At the LDA level, perovskite LaAlO3 ((001) film at -1% biaxial strain, space group I4/mcm, pseudocubic axes a ≤ b) (remark: not checked against measurements) shows a length of lattice vector a of 3.711 angstrom, a b lattice parameter of 3.711 angstrom, a unit cell parameter c of 3.788 angstrom, a cell volume divided by the number of formula units of 52.16 Å3 and a mean bridging-anion bond angle between neighbouring octahedra of 171.1 °.

At the LDA level, polar orthorhombic (Pca21) Hf0.25Zr0.75O2 with Ge on 6.25% of the cation sites (stress-free, one quasi-random Zr23Hf7Ge2O64 cell) (remark: not checked against measurements) shows a unit-cell dimension a of 5.222 angstrom, a unit-cell parameter b of 4.988 angstrom and a c lattice parameter of 5.013 angstrom.

At the r2SCAN+rVV10 level, wz-Al₀.₇₅Sc₀.₂₅N with Hf and compensating vacancies on 6.25% and 2.08% of the cation lattice sites, respectively ((0001) thin film under +2% biaxial strain, one quasirandom Al₃₂Sc₁₂Hf₃N₄₈ supercell) (remark: not checked against measurements) shows a unit-cell dimension a of 3.339 angstrom and a c lattice parameter of 4.802 angstrom.

According to r2SCAN, TiRe (Pm-3m) has a length of lattice vector a of 3.104 angstrom. Experimentally, TiRe (Pm-3m) has a = 3.118 Å (diffraction).

At the HSE06 level, polar orthorhombic (Pca21) Hf0.5Zr0.5O2 with Sc on 3.12% of the cation sites and Ta on 3.12% of the cation sites (stress-free, one quasi-random Hf15Zr15ScTaO64 cell) (remark: not checked against measurements) shows a unit-cell dimension a of 5.252 angstrom, a unit-cell parameter b of 5.039 angstrom and a c lattice parameter of 5.067 angstrom.

At the LDA level, nitrogen-doped polar orthorhombic ZrO₂ (space group Pca2_1), N on 3.12% of anion sites, compensating V_O on 1.56% of O sites (film orientation: (111), biaxial strain: 0%, cell: Zr₃₂O₆₁N₂) (remark: not checked against measurements) shows a unit-cell dimension a of 5.208 angstrom, a unit-cell parameter b of 5.028 angstrom and a c lattice parameter of 5.045 angstrom.

According to r2SCAN, zinc blende AlN doped with 66.7% Sc on the cation sites (cell and ions relaxed to zero stress, single Sc₃₂Al₁₆N₄₈ SQS cell) has a unit-cell dimension a of 4.705 angstrom.

According to r2SCAN, the Y-Co-Ga compound YCoGa₅ (P4/mmm, tetragonal) has a length of lattice vector a of 4.187 angstrom and a unit-cell parameter c of 6.764 angstrom. As measured, it has a = 4.218, c = 6.805 Å (HoCoGa5 type).

According to PBEsol, Mg-doped polar orthorhombic Hf₀.₅Zr₀.₅O₂ (Pca2₁) with Mg on 3.12% of cation sites and charge-compensating vacancies on 1.56% of O sites ((001) thin film under 0% biaxial strain, one quasirandom Zr₁₆Hf₁₅MgO₆₃ supercell) (remark: not checked against measurements) has a unit-cell dimension a of 5.234 angstrom, a unit-cell parameter b of 5.033 angstrom and a c lattice parameter of 5.068 angstrom.

According to r2SCAN+rVV10, zinc blende GaN with Zn on 16.7% of the cation sites and Ti on 16.7% of the cation sites (stress-free, one quasi-random Ga32Zn8Ti8N48 cell) (remark: not checked against measurements) has a unit-cell dimension a of 4.520 angstrom.

According to PBEsol, wurtzite AlN alloyed with Ca and Ge at 4.17% and 4.17% of the cation sites, respectively (cell and ions relaxed to zero stress, single Al₄₄Ca₂Ge₂N₄₈ SQS cell) (remark: not checked against measurements) has a unit-cell dimension a of 3.140 angstrom and a c lattice parameter of 5.021 angstrom.

According to r2SCAN, Pca2₁ HfO₂ with In on 3.12% and Ta on 3.12% of the cation sites (cell and ions relaxed to zero stress, single Hf₃₀InTaO₆₄ SQS cell) (remark: not checked against measurements) has a unit-cell dimension a of 5.249 angstrom, a unit-cell parameter b of 5.028 angstrom and a c lattice parameter of 5.060 angstrom.